Simulation summary

FeNi4 (Immm), -1.5% biaxial strain in the (100) plane by AM05 → magnetization M 1.01 μB/atom; vs expt.: unstrained Fe0.2Ni0.8 (alloy, Fm-3m): saturation moment per atom = 1.06 μB (magnetization below 5 K)
Mn2Pd3Cu (P4/mmm) by LDA (VWN) → magnetization M 0.00 μB/atom
Na2Fe2OSe2 (I4/mmm) by WC → magnetization M 1.14 μB/atom
tetragonal Fe4Pt5 (I4/mmm) by r²SCAN+rVV10 → magnetization M 1.65 μB/atom
rhombohedral Mg2Co3Ga (R-3m), ε_biax = -2% in the (0001) plane by LDA (VWN) → magnetization M 0.58 μB/atom
rhombohedral VPbO2 (R-3m), ε_[1-100] = +3%, uniaxial by MS-B86bl → magnetization M 0.46 μB/atom
hexagonal FeIn (P6/mmm) by DFT (r2SCAN) → magnetization M 1.20 μB/atom
tetragonal Cs2MoOBr5 (I4mm), ε_biax = -1.5% in the (001) plane by DFT-PBEsol → magnetization M 0.11 μB/atom